- VFeZn (space group I4mm): DFT-r2SCAN ΔHf -0.04 eV/atom
- potassium oxide K₂O₂ (space group Cmce, #64): DFT-r2SCAN electron density-of-states effective mass 1.8 m_0, effective density of states in the conduction band at 300 K 6.2e+19 per cm³, gap to the next-higher conduction band 1.00 eV, effective hole mass 8.3 m_0, valence band DOS mass 9.3 m_0, hole effective density of states (Nv) at 300 K 7.1e+20 per cm³
- intermetallic Nd₂Zn₁₇ (space group R3̄m, #166): DFT-r2SCAN V/N 15.9 Å3/atom [measured: volume 16.47 Å³/atom (diffraction)]
- intermetallic Sc₂Ru₄Ga₃ (space group C2/m, #12): DFT-r2SCAN imaginary part of the interband dielectric function at 0.5 eV 50, imaginary part of the interband dielectric function at 0.75 eV 38, imaginary part of the interband dielectric function at 1 eV 31, imaginary part of the interband dielectric function at 1.25 eV 32, imaginary part of the interband dielectric function at 1.5 eV 31, imaginary part of the interband dielectric function at 2 eV 19
- cerium hafnium oxide CeHf₇O₁₆ (space group P1, #1): DFT-HSE06 theoretical E_gap with SO coupling 3.56 eV
- calcium cobalt platinum silicide CaCo₂PtSi₂ (space group Imma, #74): DFT-HSE06 theoretical band gap 0.00 eV
- tetragonal YNbO4 (space group I41/a): DFT-r2SCAN (remark: elastically unstable) crystal density 5.50 g/cc [measured: density 5.7 g/cm³ (fergusonite, tetragonal, natural mineral)]
- intermetallic Sr₂Pt₄AgIn₃ (space group P4̄m2, #115): DFT-r2SCAN (remark: metallic, and in good metals electrons carry most of the heat) Pugh's ductility index (B/G) 4.14, longitudinal sound velocity 3.38 km/s, shear wave velocity 1.45 km/s, mean sound speed 1.63 km/s, ΘD 173 K, lower limit of lattice thermal conductivity 0.44 W m⁻¹ K⁻¹
- intermetallic La₆AgAu (space group I4/mmm, #139): DFT-r2SCAN mean La Bader volume 33.0 Å^3, mean Ag Bader volume 30.7 Å^3, mean Au Bader volume 34.2 Å^3
- Nb3Br7Cl (space group P3m1): DFT-HSE06 theoretical band gap 1.18 eV
- Zr3Zn3Al (space group Imm2): DFT-r2SCAN magnetic polarization J 0.081 T, P(EF) -16 %
- calcium gallium nitride Ca₃Ga₂N₄ (space group C2/c, #15): DFT-HSE06 theoretical band gap 3.18 eV
- C₁₀H₁₀Ag₃N₃O₁₂S₂ (space group Pc, #7): r2SCAN+rVV10 energy offset between the first and second valence bands 0.00 eV
- francium aluminum fluoride Fr₃AlF₆ (space group Fm3̄m, #225): r2SCAN shifted to the HSE06 gap direct-transition absorption onset at α = 10 × 10⁴ cm⁻¹ 9.15 eV, optical absorption coefficient for vertical transitions at a wavelength of 589 nm 0.00 per μm, ideal PCE at 0.5 μm absorber thickness (direct transitions only) 0.0 %
- lithium thallium vanadium iodide LiTlVI₆ (space group C2, #5): r2SCAN+U+rVV10 ΔHf -0.64 eV/atom
- intermetallic Zn₂Ga₂Al₃ (space group C2/m, #12): DFT-r2SCAN reflectivity at 450 nm 90 %, reflectivity at 550 nm 89 %, reflectivity at 633 nm 87 %, reflectivity at 650 nm 87 %
- B2 ScMg: DFT-r2SCAN bulk modulus K 52 GPa
- Sc₈P₃NSe₃ (space group R3̄m, #166): DFT-r2SCAN L* 59, a* value 5, color parameter b* -6, chroma C* 8
- yttrium copper sulfide Y₂CuS₄ (space group P2₁/c, #14): DFT-r2SCAN bulk modulus K 66 GPa
- C7H7ClO2S (space group P21/c): r2SCAN+rVV10 electric field gradient (EFG) Vzz at sulfur nuclei 17.0 ×10²¹ V/m², asymmetry parameter of the electric field gradient at S 0.69, modulus of the sulfur nuclear quadrupole coupling e²Qq/h 28.5 MHz, highest-frequency S NQR line 15.3 MHz, electric field gradient (EFG) Vzz at chlorine nuclei 34.8 ×10²¹ V/m², asymmetry parameter of the electric field gradient at Cl 0.02
- rhodium gallium silicide Rh₂GaSi (space group P4/mmm, #123): DFT-r2SCAN plasma frequency ωp 5.19 eV, r.m.s. Fermi speed 6.47 ×10⁵ m/s, ρ0 × λ 14.0 ×10⁻¹⁶ Ω m², ħω_p,min 4.52 eV, plasma frequency along the direction where it is highest 6.32 eV, product of bulk resistivity and mean free path (ρ0λ) along the optimal axis 9.89 ×10⁻¹⁶ Ω m²
- intermetallic PtCu₂Au₈ (space group C2/m, #12): DFT-r2SCAN V/N 16.3 Å3/atom
- sodium indium chromium chloride NaIn₃Cr₂Cl₉ (space group C2/m, #12): r2SCAN+U+rVV10 shifted to the HSE06 gap theoretical excess of the optical onset over the energy gap 0.02 eV, direct-transition absorption onset at α = 10 × 10⁴ cm⁻¹ 0.73 eV, optical absorption coefficient for vertical transitions at a wavelength of 589 nm 1.9 per μm, ideal PCE at 0.5 μm absorber thickness (direct transitions only) 14.3 %
- Na2HgCdBr6 (space group R3): DFT-HSE06 theoretical band gap 2.43 eV
- strontium gold silicide Sr₂AuSi (space group P2₁/m, #11): DFT-r2SCAN bulk modulus K 42 GPa
- cobalt manganese germanide Co₂MnGe (space group P4/mmm, #123): DFT-r2SCAN orbital-resolved DOS at EF for Co 3d (eV⁻¹ per Co atom) 0.32, orbital-resolved DOS at EF for Mn 3d (eV⁻¹ per Mn atom) 0.32, orbital-resolved DOS at EF for Ge 4s (eV⁻¹ per Ge atom) 0.072, orbital-resolved DOS at EF for Ge 4p (eV⁻¹ per Ge atom) 0.093
- calcium niobium platinum germanide Ca₂NbPt₄Ge₃ (space group P4̄m2, #115): DFT-r2SCAN imaginary part of the interband dielectric function at 0.5 eV 59, imaginary part of the interband dielectric function at 0.75 eV 31, imaginary part of the interband dielectric function at 1 eV 23, imaginary part of the interband dielectric function at 1.25 eV 18, imaginary part of the interband dielectric function at 1.5 eV 20, imaginary part of the interband dielectric function at 2 eV 17
- MnRhIr3 (space group Cm): DFT-r2SCAN D(EF) 0.84 per eV per atom
- francium iridium fluoride Fr₂IrF₆ (space group I4/mmm, #139): r2SCAN shifted to the HSE06 gap theoretical excess of the optical onset over the energy gap 3.59 eV, direct-transition absorption onset at α = 10 × 10⁴ cm⁻¹ 5.91 eV, optical absorption coefficient for vertical transitions at a wavelength of 589 nm 0.00 per μm, ideal PCE at 0.5 μm absorber thickness (direct transitions only) 1.1 %
- Sr5Ru4O15 (space group P-3c1): DFT-r2SCAN ΔHf -2.08 eV/atom
- copper indium zirconium selenide CuInZrSe₃ (space group P2₁/m, #11): DFT-r2SCAN electron band mass 0.89 m_0
- TiPt12Sn3 (space group P4/mmm): DFT-r2SCAN elastic stiffness constant C11 303 GPa, elastic stiffness constant C12 195 GPa, elastic stiffness constant C13 189 GPa, elastic stiffness constant C33 298 GPa, elastic stiffness constant C44 79.6 GPa, elastic stiffness constant C66 94.2 GPa